Calculated properties

| Compound | Symmetry | System | Method | Mean atomic volume [Å^3/atom] | lab value |
|---|---|---|---|---|---|
| D019 Ti<sub>3</sub>Ga | P6<sub>3</sub>/mmc | - | DFT (PBEsol) | 15.7 | volume = 16.54 Å³/atom (diffraction) |
| delta-WN | P-6m2 | +1.5% uniaxial strain along [11-20] | MACE-MPA-0 (machine-learned potential) | 9.9 | unstrained WN (P-6m2): volume = 10.23 Å³/atom (diffraction) |